Computed values

r²SCAN gives In$_3$CuLa (I4mm) a density of states within about 0.2 eV of the Fermi level of 0.309 states/eV per atom.

r2SCAN+rVV10 predicts that Al$_3$Co$_2$(10$\bar{1}$1) (R$\bar{3}$m) (9.4 Å thick) has a density of states within about 0.2 eV of the Fermi level of 0.432 states/eV per atom, a spin polarisation near the Fermi level of -10.54 % and a largest spin moment on one atom of 1.843 μB.

r²SCAN predicts that the (001) surface of HfCoAl2 (Cmcm) (13.2 Å film) has a density of states within about 0.2 eV of the Fermi level of 0.365 states/eV per atom.

HSE gives a slab model of the (001) surface of PdV (thickness t ≈ 12 Å) a density of states within about 0.2 eV of the Fermi level of 0.997 states/eV per atom.

HSE gives In$_2$PtIrMg$_4$ (P$\bar{6}$m2) a density of states within about 0.2 eV of the Fermi level of 0.431 states/eV per atom.

r²SCAN predicts that CuAgCo$_2$ (I4/mmm) has a density of states within about 0.2 eV of the Fermi level of 0.450 states/eV per atom, a mean Fermi velocity of 5.263 10⁵ m/s, a spin polarisation near the Fermi level of -41.12 % and a largest spin moment on one atom of 2.031 μB.

r²SCAN gives SnZr$_4$C$_2$Se(11$\bar{2}$0) (P$\bar{6}$m2) (6.8 Å thick) a density of states within about 0.2 eV of the Fermi level of 0.585 states/eV per atom.

rev-vdW-DF2 gives TiMnSe4 (C2/m) a density of states within about 0.2 eV of the Fermi level of 0.409 states/eV per atom, a spin polarisation near the Fermi level of -25.35 % and a largest spin moment on one atom of 2.690 μB.

HSE gives a slab model of the (101) surface of YMg$_5$ (thickness ≈ 13 Å, indexed as {301} in the underlying tetragonal cell, Ag substituted for the outermost Mg) a density of states within about 0.2 eV of the Fermi level of 0.519 states/eV per atom.

GGA-PBEsol predicts that UAsS (I4/mmm) has a density of states within about 0.2 eV of the Fermi level of 1.644 states/eV per atom, a spin polarisation near the Fermi level of 74.92 % and a largest spin moment on one atom of 1.791 μB. In the lab, UAsS (P4/nmm) shows an ordered moment of 1.24 μB (for U, 4 K, neutron powder diffraction).

DFT-LDA predicts that ordered Sr$_{0.5}$Ca$_{0.5}$AuSn(11$\bar{2}$0) (P$\bar{3}$m1) (9.6 Å thick) has a density of states within about 0.2 eV of the Fermi level of 0.465 states/eV per atom.

HISS gives Sc2ZrGa2 (P4/mbm) a density of states within about 0.2 eV of the Fermi level of 0.897 states/eV per atom.

r²SCAN predicts that a slab model of the (100) surface of SnInZn$_2$Ba (thickness: approx. 9 Å, indexing: ordered cell, substitution: Ga for outermost In) has a density of states within about 0.2 eV of the Fermi level of 0.348 states/eV per atom.

r2SCAN+D3(BJ)-ATM gives SnPd$_8$As$_2$(100) (P$\bar{1}$) (13.4 Å thick) a density of states within about 0.2 eV of the Fermi level of 0.409 states/eV per atom.

HSE predicts that Zn$_5$AgPt$_4$(101) (P4/mmm) (8.4 Å thick) has a density of states within about 0.2 eV of the Fermi level of 0.242 states/eV per atom.

GGA-PBEsol gives Pt$_6$ScMg$_8$(10$\bar{1}$1) (R$\bar{3}$) (12.3 Å thick) a density of states within about 0.2 eV of the Fermi level of 0.404 states/eV per atom.